Simulation summary

DFT-r2SCAN run on orthorhombic Pd₄TaV₅ [Cmmm] finished: V–neighbour distance averaged over the 14 closest atoms = 2.814 angstrom
PET-OMat-S (machine-learned potential) run on TiAg [Pmma] finished: volume per atom = 17.3 A^3/atom; vs measured: TiAg (P4/mmm): volume 17.17 Å³/atom (diffraction)
DSH run on rhombohedral LaLiO₂ [R-3m] finished: computed direct band gap = 6.434 eV
DFT-PBEsol run on trigonal C₆NbTi₅ [P-3m1], +3% [0001] uniaxial strain finished: volume per atom = 10.3 A^3/atom